tetragonal NbTl2FrS4 (I-42m, tetragonal) / r²SCAN+D3(BJ)-ATM / cell volume per atom: 31.8 Å^3/atom
trigonal Pd3Ti2ZrSi3 (P3m1, trigonal) / PBEsol / cell volume per atom: 17.0 Å^3/atom
orthorhombic GeCl2 (Pnma, orthorhombic) / r²SCAN+D3(BJ)-ATM / cell volume per atom: 29.8 Å^3/atom
monoclinic Al3CuTi2 (Pm, monoclinic) / PBEsol (remark: doubtful: it relaxed to a cell whose proportions differ from the given one's by over 8%) / cell volume per atom: 15.2 Å^3/atom
orthorhombic Al3CuRu2 (Cmmm, orthorhombic) / mBEEF / cell volume per atom: 12.9 Å^3/atom
tetragonal HgCs2GeSe4 (I-42m, tetragonal) / r2SCAN / cell volume per atom: 33.2 Å^3/atom
cubic CuNi4La (F-43m, cubic) / TM / cell volume per atom: 13.7 Å^3/atom
tetragonal SnCd4Se5 (I4/mmm, tetragonal), uniaxial strain ε = +2% along [110] / PET-MAD-S 1.6 (machine-learned potential) / cell volume per atom: 24.0 Å^3/atom
In2AsN (P4/mmm), at 2 GPa / r²SCAN+SOC / cell volume per atom: 17.8 Å^3/atom
cubic TaTlSr2O6 (Fm-3m, cubic) / PET-MAD-S 1.6 (machine-learned potential) / cell volume per atom: 14.4 Å^3/atom
hexagonal LaFBr2 (P63/mmc, hexagonal), uniaxial strain ε = -0.75% along [11-20] / rVV10 / cell volume per atom: 26.9 Å^3/atom
tetragonal Zn2HgMg2Se5 (I-4m2, tetragonal), at a pressure of 0.5 GPa / LDA+U / cell volume per atom: 24.0 Å^3/atom
cubic VC / r2SCAN / cell volume per atom: 8.9 Å^3/atom [expt.: volume = 9.14 Å³/atom (diffraction)]
cubic IrNbTaV (F-43m, cubic) / r²SCAN+SOC / cell volume per atom: 15.6 Å^3/atom
rhombohedral HfTeH2 (R3m, rhombohedral) / HISS+SOC / cell volume per atom: 13.7 Å^3/atom
WPt2 (Immm) / PBEsol / cell volume per atom: 15.0 Å^3/atom
HfZrPt2Ga4 (Amm2) / HISS / cell volume per atom: 16.5 Å^3/atom
MgAl2Se4 (P-42m) / r²SCAN-L / cell volume per atom: 25.0 Å^3/atom
tetragonal VLaO4 (I41/a, tetragonal) / PBEsol / cell volume per atom: 13.2 Å^3/atom [expt.: VLaO4 (P21/c): volume = 13.91 Å³/atom (diffraction)]
orthorhombic NbSi3CGe3 (Amm2, orthorhombic) / HSE06 / cell volume per atom: 15.5 Å^3/atom
hexagonal Cu6WTi2 (P6/mmm, hexagonal) / PBEsol / cell volume per atom: 12.7 Å^3/atom
L21 InCu2Y / LDA+U / cell volume per atom: 16.8 Å^3/atom [expt.: volume = 17.98 Å³/atom (diffraction)]
orthorhombic PtRh3Mo4 (Cmm2, orthorhombic) / r2SCAN / cell volume per atom: 14.6 Å^3/atom
rhombohedral PtPb3S7Te (R3m, rhombohedral) / PBEsol / cell volume per atom: 25.3 Å^3/atom
orthorhombic AlGaPN (Pmm2, orthorhombic) / LDA / cell volume per atom: 14.9 Å^3/atom
trigonal Ga4NP3 (P3m1, trigonal) / MACE-MPA-0 (machine-learned potential) / cell volume per atom: 18.6 Å^3/atom
monoclinic BiYNa2Te4 (P2/m, monoclinic), (100) biaxial strain, ε = +1% / PBEsol / cell volume per atom: 31.8 Å^3/atom
monoclinic Al2In2Te3S3 (Cm, monoclinic) / BEEF-vdW / cell volume per atom: 30.5 Å^3/atom
cubic GaPtRuGe (F-43m, cubic) / MACE-MPA-0 (machine-learned potential) / cell volume per atom: 14.6 Å^3/atom
hexagonal Ga2Pd4ZrSc (P-6m2, hexagonal) / MACE-MPA-0 (machine-learned potential) / cell volume per atom: 17.6 Å^3/atom
GaAlS3 (Cc), +1.5% uniaxial strain along [001] / PET-OMat-S (machine-learned potential) / cell volume per atom: 22.9 Å^3/atom
hexagonal SnZnCa (P63mc, hexagonal) / PBEsol / cell volume per atom: 22.8 Å^3/atom [expt.: volume = 23.86 Å³/atom (diffraction)]